Computed values

Compound  Space group  System  Method  Remark  Result  experimental value
Mg8S7Se  P3m1, #156  +0.5% uniaxial strain along [0001]  PET-OMat-S (machine-learned potential)  -  total energy per atom referenced to zero strain 0.118 meV atom⁻¹; uniaxial stress (tension positive) 0.333 GPa  -
BaTiO3  Amm2  at 10 GPa  DFT-PBEsol  -  unit-cell parameter a 3.907 angstrom; unit cell dimension b 5.524 angstrom; c 5.524 angstrom; density 6.496 g/cm^3; average nearest-neighbor distance 2.110 angstrom; first-shell Ba bond distance (max.) 2.767 angstrom  BaTiO3 (Amm2): a = 3.99, b = 5.669, c = 5.682 Å (diffraction, on the paper's own axes); BaTiO3 (P4mm) at ambient pressure: density 5.9 g/cm³
In2PN  P4/mmm, #123  -  PET-OMat-S (machine-learned potential)  -  V/N 17 Å3/atom  -
HfWTi2Si4  Pm, #6  +0.8% uniaxial strain along [100]  PET-MAD-S 1.6 (machine-learned potential)  -  total energy per atom referenced to zero strain 0.790 meV atom⁻¹; uniaxial stress (tension positive) 2.098 GPa  -
In4Se3S  -  free-standing 2D crystal, +2% biaxial strain in its plane  DFT-PBE  doubtful  directionally averaged hole effective mass (harmonic mean) 2.882 m_e  -
N-phase NaNbO3  -  -  DFT-PBEsol  -  computed min. direct gap 2.693 eV  NaNbO3 (Pbcm): smallest direct gap 4.45 eV (295 K, spectroscopic ellipsometry)
W2C  P-31m, #162  -1.5% biaxial strain in the (0001) plane  DFT (r2SCAN)  -  V/N 12 Å3/atom  -
trigonal Te  P3121, #152  +0.75% shear strain between [1-100] and [11-20]  PBE+D3(BJ)  -  average nearest-neighbor distance 2.916 angstrom; distance from tellurium to the closest atom in its first coordination shell 2.916 angstrom; first-shell Te bond distance (max.) 2.918 angstrom  -
LaIrP  I41md, #109  -0.75% biaxial strain in the (110) plane  SCAN  -  density of states within about 0.2 eV of the Fermi energy 0.640 states/eV per atom  -
YGa3N4  R-3m  -  DFT-PBE  -  computed band gap 0.7 eV  -
InAl2Sb3  P1, #1  +4.5% uniaxial strain along [001]  PET-OMAD-S (machine-learned potential)  -  total energy per atom referenced to zero strain 12.28 meV atom⁻¹; uniaxial stress (tension positive) 2.823 GPa  -
Na3LiS4  P3m1, #156  -  DFT (LDA)  -  V/N 19 Å3/atom  -